DFT results

Ta3ZrW2C3 (P3m1) | MACE-MPA-0 (machine-learned potential) (remark: doubtful: the cell is unstable against strain in DFT) | elastic stiffness coefficient c44 57.83 GPa | ν_H 0.342 | longitudinal sound speed in the polycrystalline material 5.144 km/s | aggregate shear-wave velocity V_S 2.524 km/s | Debye temperature derived from elastic moduli 352.6 K
LaLiCu2Ni2 (P-3m1) | HSE (remark: doubtful: it includes the strain energy of another functional's geometry) | enthalpy of formation -0.1 eV per atom
Fe3CoPd4 (P4/mmm) | PBEsol+DMFT | largest lasting magnetic moment of any d shell in the paramagnetic regime 2.756 μ_B | instantaneous d-shell moment (maximum over sites) 2.917 μ_B
AgCuSeO4 (I-4), on the lattice of AgCuSO4 | r²SCAN | DOS within ~0.2 eV of E_F 0.228 states/eV per atom
SbNiF6 (R-3), at 6 GPa | r²SCAN | average volume per atom 12 Å³ per atom
NaAlTe2 (P-3m1) | PBEsol+D3(BJ) | enthalpy of formation -0.7 eV per atom
LaWO4 (Cmmm) | GGA-PBEsol | theoretical density 7.500 g/cc | average nearest-neighbor distance ⟨d_NN⟩ 2.025 angstrom | a-axis length 7.139 angstrom | length of lattice vector b 7.151 angstrom | lattice constant c 3.355 angstrom | average nearest-neighbor distance at the 6-coordinate La site 2.379 angstrom
ZrTiPd2Si2 (P-4m2) | HSE | theoretical density 6.461 g/cc | average nearest-neighbor distance ⟨d_NN⟩ 2.559 angstrom | a-axis length 4.202 angstrom | lattice constant c 5.940 angstrom | average nearest-neighbor distance at the 8-coordinate Pd site 2.574 angstrom
TaMnNi2 (P4/mmm) | GGA-PBEsol | enthalpy of formation -0.2 eV per atom
PBr2 (P-1) | GLLB-SC | electron effective mass 1.18 m_0
full-Heusler MnCo2Al, +1.6% biaxial strain in the (110) plane, other dimensions held | MACE-MPA-0 (machine-learned potential) | E(ε) − E(0) 7.840 meV/atom | ⟨σ_∥⟩ (tension positive) 6.421 GPa
BFN (Fm-3m) | DFT-LDA (remark: doubtful: it includes the strain energy of another functional's geometry) | enthalpy of formation -2.8 eV per atom
BiTe (P63/mmc) | PET-MAD-S 1.6 (machine-learned potential) | enthalpy of formation 0.1 eV per atom [observed: BiTe (P-3m1): formation enthalpy -34 kJ/mol (298 K, EMF of concentration cells)]
Cu3O2 (R-3m) | r²SCAN | average volume per atom 13 Å³ per atom
TiVCSi (P-3m1), -0.8% uniaxial strain along [0001] | HSE12s | average volume per atom 12 Å³ per atom
BaCaMnO4 (I4mm), +1.5% uniaxial strain along [001] | vdW-DF | net magnetization 0.0 μB/atom
SrLi6Zn4 (P-6m2), on the lattice of SrMg6Zn4 | r²SCAN | theoretical energy band gap 0.0 eV
Zr3VN (C2/m) | r²SCAN | a-axis length 7.047 angstrom | length of lattice vector b 9.998 angstrom | lattice constant c 6.097 angstrom | theoretical density 6.323 g/cc | average nearest-neighbor distance ⟨d_NN⟩ 2.136 angstrom | conventional-cell β 124.1 °
ScCsMo2O8 (P-3m1) | HSE | electron effective mass 1.11 m_0
ZnHg3TeSe3 (Cm) | PET-OMat-S+D3(BJ) (machine-learned potential) | isotropic shear modulus μ (Hill approximation) 13.56 GPa | Young's modulus (Voigt–Reuss–Hill average) 37.01 GPa | ν_H 0.365 | longitudinal sound speed in the polycrystalline material 2.938 km/s | aggregate shear-wave velocity V_S 1.356 km/s | Debye temperature derived from elastic moduli 148.0 K
PdNiSn2 (P4mm), +1.5% biaxial strain in the (001) plane | v2-sregTM | DOS within ~0.2 eV of E_F 0.391 states/eV per atom | mean Fermi speed 6.011 10⁵ m/s
ferberite (FeWO4) (P2/c) | GGA-PBEsol | net magnetization 0.7 μB/atom
BiAsSb2S3Te3 (Pm) | MN12-SX | theoretical energy band gap 0.4 eV
Pb4CdS3Se2 (I4/mmm), +2.4% uniaxial strain along [001] | r²SCAN | E(ε) − E(0) 3.630 meV/atom | uniaxial stress (tension positive) 1.690 GPa